formula  space group  method  volume [Å³ per atom]  observed
A15 V$_{3}$Ir  Pm$\bar{3}$n  r2SCAN+D3(BJ)  13.2  volume 13.70 Å³/atom (diffraction)